compound  symmetry  case  experiment  theory  remark  result
BaSrTi2O6  Pm  -  -  PBEsol  -  d_min(Ti–first shell) 1.887 Å; largest Ti–ligand distance in the first coordination shell 2.076 Å
BaFe2P2Br2  C2/m, no. 12  -  -  PBEsol+U  -  magnetic moment per atom 0.71 μB per atom
TiMo2  Fmmm, no. 69  +1% uniaxial strain along [010]  -  EAM (force field)  -  mean atomic volume 16.3 Å³/atom
Al2Ga3N3P2  R3m, no. 160  -  -  LDA  -  mean atomic volume 14.2 Å³/atom
LaCeO3  P3m1, no. 156  +1.6% biaxial strain in the (0001) plane  -  PBEsol  -  magnetic moment per atom 0.20 μB per atom
Pb2SeCTe5  P3m1, no. 156  at 2 GPa  -  LDA  -  mean atomic volume 26.5 Å³/atom
Ti3Si3N8  P-6, no. 174  -  -  PBE  doubtful: it includes the strain energy of another functional's geometry  formation energy per atom -1.15 eV/atom
PbGe2  P3m1  -  -  PET-OMAD-S (machine-learned potential)  without LO-TO splitting  ω_max(Γ) 265 cm⁻¹
Pb2HfTiO6  P4mm  -  -  PBE  -  hole effective mass m_h* harmonically averaged over directions 0.553 m_0
MgVAsO6  Cm, no. 8  +1.5% uniaxial strain along [001], other dimensions held  -  PBEsol  -  calculated min. direct gap 2.228 eV
AgLiCl2  R-3m  +0.5% uniaxial strain along [0001]  -  PBE+D3  -  lowest ω_opt(Γ) (< 0 if imaginary) 70.27 cm⁻¹
CuZnO2  P-4m2, no. 115  +2% biaxial strain in the (001) plane  -  LDA  -  near-Fermi-level density of states (DOS, window half-width ≈ 0.2 eV) 0.593 states/eV per atom; total energy per atom referenced to zero strain 1.771 meV per atom; average in-plane stress (tensile positive) 1.353 GPa
Zn7S6Se  Imm2, no. 44  -  -  LDA  -  conduction-band effective mass 0.15 m_0
Au4C3  R-3m, no. 166  -  -  PBE  -  near-Fermi-level density of states (DOS, window half-width ≈ 0.2 eV) 0.436 states/eV per atom
MgZnO2  P3m1  -  -  SevenNet-0 (machine-learned potential)  -  mean atomic volume 12.4 Å³/atom
brookite titanium(IV) oxide  Pbca, no. 61  -1% uniaxial strain along [010]  -  PBE  -  largest Ti–ligand distance in the first coordination shell 2.091 Å; average Poisson strain 0.351 %
GeSSe  -  sheet, +1% biaxial strain in its plane  -  PBEsol  doubtful  IP 6.06 eV
Zn2SSe  R3m  -  -  PET-MAD-S 1.6 (machine-learned potential)  -  ΔE vs. P-4m2 order 2.640 meV per atom
ordered Ga0.5Al0.5N  P3m1, no. 156  +4.5% biaxial strain in the (0001) plane  -  GLLB-SC  -  conduction-band effective mass 0.24 m_0
CoFe  C2/m, no. 12  -  CoFe (Pm-3m): volume = 11.66 Å³/atom (diffraction)  EAM (force field)  -  mean atomic volume 11.4 Å³/atom
HfTi2VO8  P-4m2, no. 115  +3.6% biaxial strain in the (001) plane  -  PBEsol  -  magnetic moment per atom 0.08 μB per atom
ordered Cd0.75Zn0.25Se0.5Te0.5  Cm, no. 8  -1% uniaxial strain along [001]  -  r2SCAN  -  hole effective mass m_h* harmonically averaged over directions 0.226 m_0; total energy per atom referenced to zero strain 0.492 meV per atom; axial stress under uniaxial loading (tensile positive) -0.462 GPa
Sr2CrPbO6  Fm-3m  -  -  HSE06  -  calculated energy gap 0.00 eV
Nb4AsP3  C2  +0.8% biaxial strain in the (001) plane  -  PBEsol  -  mean atomic volume 16.1 Å³/atom